Calculated properties

[LDA] Cd3Zn3S4Se2 (C2), (100) surface, 6.0 Å film: E_vac − E_VBM = 5.98 eV
[PBEsol] ordered In0.6Al0.4P0.6Sb0.4 (Cm): CBM effective mass = 0.07 m_0
[SOGGA] As1 Ca1 Li1, (001) thin film, approx. thickness 8 Å, Sr instead of the outermost Ca: electron affinity (EA) = 1.68 eV
[OFR2] Sn1 V3 (P4/mmm), neutral vanadium on the tin site, 32-atom supercell, V-rich conditions (remark: doubtful: it includes the strain energy of another functional's geometry): formation energy E_f = 0.37 eV
[HSE06] ordered Hf0.5Zr1.5N (Cmmm), molybdenum at the hafnium position, 1 in every 4 substituted: DOS within ~0.4 eV of E_F = 0.338 states/eV per atom
[PBEsol] elpasolite K2NaCrF6, (110) surface plane, d_slab = 5.8 Å: E_surf = 0.45 J/m²
[HSE06] Si4 Ta3 Zr2 (P2_1/c), (010) surface plane, d_slab = 13.6 Å: computed band gap E_g = 0.00 eV
[HSE06] As1 Ga1 In2 P2 (Cm), cadmium at the indium position (next to 1 As and 3 P), 1 in every 12 substituted (remark: doubtful: it includes the strain energy of another functional's geometry): energy of substitution = 1.29 eV
[EAM (force field)] Ti3Al (Pmmn): volume per atom = 17.3 Å³ per atom [experiment: Ti3Al (P63/mmc): volume = 16.72 Å³/atom (300 K, diffraction)]
[HSE06] Cr3 Nb6 V2 Zr1 (Cmmm): DOS within ~0.4 eV of E_F = 0.911 states/eV per atom, ΔE_mix vs. P4/mmm Nb2VCr and P4/mmm Nb2ZrCr = 49.53 meV per atom
[r²SCAN+rVV10] Cs2 H1 Pb1 Sb1 (P2_1/m): CBM effective mass = 0.19 m_0
[PBEsol+SOC] TaCo2In (Fm-3m): DOS within ~0.2 eV of E_F = 0.425 states/eV per atom, largest atomic spin magnetic moment = 1.009 Bohr magnetons, highest atom-resolved orbital moment m_L in absolute value = 0.066 Bohr magnetons
[r2SCAN] Ta2Nb2Se3S3 (Pm): mean Nb–neighbor distance (6 nearest neighbors) = 2.612 Å, mean Ta–neighbor distance (6 nearest neighbors) = 2.593 Å
[r2SCAN] Sn2 Sr1 Zn2 (P2_1/m), (100) surface plane, d_slab = 14.0 Å: mean nearest-neighbour (NN) spacing = 2.839 Å, film thickness measured between the outermost atomic centers = 11.90 Å, shortest interatomic distance d_min = 2.615 Å
[r2SCAN] Hf2 Pd3 Pt3 (P6_3/mmc): DOS within ~0.4 eV of E_F = 0.159 states/eV per atom
[r2SCAN] Mo6 Ta2 W1 (C2/m), (001) surface plane, d_slab = 9.8 Å: E_surf = 3.37 J/m²
[HSE06] ordered Ge0.2Si0.8C (C2), neutral carbon-site vacancy (site 3 of 3), calculated in a cell of 40 atoms: computed largest energy gap near the Fermi level = 0.891 eV, computed energy separation between the highest filled and lowest empty states = 0.000 eV
[HSE06] Sc6CrTe2 (P-62m), I substituting for Te, 1 in 6: DOS within ~0.4 eV of E_F = 0.554 states/eV per atom
[SOGGA] Mn2Fe10CoNi (Amm2) (remark: doubtful: it includes the strain energy of another functional's geometry): heat of formation = 0.05 eV per atom
[PBEsol] Ba3CaF8 (I4/mmm), neutral F vacancy, 24-atom cell, from the pure elements (remark: doubtful: it relaxed to a cell whose proportions differ from the given one's by over 8%): formation energy E_f = 6.34 eV
[N12] ordered In0.5Al0.5P (I-42d): volume per atom = 22.1 Å³ per atom
[HSE06] Ca1 Ge3 Zn4 (P4/mmm): DOS within ~0.4 eV of E_F = 0.140 states/eV per atom
[HSEsol] C3 Hf1 Ti2 (I4/mmm), (100) surface plane, d_slab = 9.4 Å (remark: doubtful: it includes the strain energy of another functional's geometry): E_surf = 3.92 J/m²
[r2SCAN] Cu5 Rh1, (010) thin film, approx. thickness 7 Å, Pt instead of the outermost Cu: computed band gap E_g = 0.00 eV